| formula | symmetry | case | functional | remark | result | experiment |
|---|---|---|---|---|---|---|
| O4 Sc1 W1 | Cmmm, orthorhombic | - | PBEsol+SOC | - | D(E) averaged from about 0.2 eV below to about 0.2 eV above E_F 0.349 states/eV per atom | - |
| Rb2PbZnF6 | Fm-3m | - | DFT (PBEsol) | - | min. optical phonon freq. at Γ (imag. as negative) -59.01 cm^-1; average high-frequency dielectric constant 2.719; polarization-averaged long-wavelength refractive index 1.649; signed birefringence (n_ε − n_ω) 0.000 | - |
| Ga1 Ge1 Zr6 | P-6m2, hexagonal | - | DFT (PBEsol) | doubtful | D(E) averaged from about 0.2 eV below to about 0.2 eV above E_F 0.624 states/eV per atom | - |
| Ag1 Pt1 | P-6m2, hexagonal | - | DFT (LDA) | - | volume 15.3 Å³/atom | - |
| magnesium metagermanate ilmenite | - | ε_[0001] = -1%, uniaxial | DFT (r2SCAN) | - | volume 9.6 Å³/atom | unstrained MgGeO3 (R-3): volume = 9.67 Å³/atom (diffraction) |
| CaPd2Zn2 | Fmmm | - | MACE-MPA-0 (machine-learned potential) | - | volume 19.3 Å³/atom | - |
| SiP (silicon phosphide) | R3m, rhombohedral | ε_[1-100] = +3%, uniaxial | r2SCAN+D3(BJ) | - | volume 20.6 Å³/atom | unstrained SiP (Cmc21): volume = 20.64 Å³/atom (293 K, diffraction) |
| ZnCd4S2Se3 | Imm2 | - | DFT (r2SCAN) | - | calculated band gap E_g 1.25 eV | - |
| SrCa2Al2As4 | C2/m | - | DFT (r2SCAN) | - | formation energy -1.09 eV atom⁻¹ | - |
| Mn2AuC | C2/m | - | PBEsol+DMFT | - | calculated band gap E_g 0.00 eV | - |
| Cs1 Ga1 Hg2 Se4 | I222, orthorhombic | - | DFT (r2SCAN) | - | hole eff. mass (directional harmonic avg.) 1.523 m_e | - |
| CoTe2 | P-3m1 | - | DFT (r2SCAN) | - | 300 K lattice-scattering resistivity in the basal plane 21.26 uOhm cm; phonon-limited electrical resistivity ρ_c at 300 K 51.47 uOhm cm; total EPC strength λ 0.491; 300 K electron mean free path 6.668 nm | - |
| Pd2B | Pnnm | - | hybrid DFT (HSE06) | - | D(E) averaged from about 0.4 eV below to about 0.4 eV above E_F 0.208 states/eV per atom | - |
| Cs1 F4 O2 Os1 Rb1 | Cm, monoclinic | (001)-plane biaxial strain: +3%, cell clamped out of plane | SevenNet-l3i5 (machine-learned potential) | - | strain-induced change in total energy 4.469 meV per atom; average in-plane stress (σ_xx + σ_yy)/2 (tensile > 0) 1.141 GPa | - |
| PbCdSn2Te4 | P2/m | -2.4% uniaxial strain along [001] | hybrid DFT (HSE06) | - | strain-induced change in total energy 2.750 meV per atom; uniaxial tensile stress (negative in compression) -1.116 GPa | - |
| C1 Ge1 Sn6 | P3m1, trigonal | (0001)-plane biaxial strain: +2.4%, cell clamped out of plane | PET-MAD-S 1.6 (machine-learned potential) | without LO-TO splitting | highest phonon wavenumber at q = 0 (without LO–TO splitting) 529 cm^-1 | - |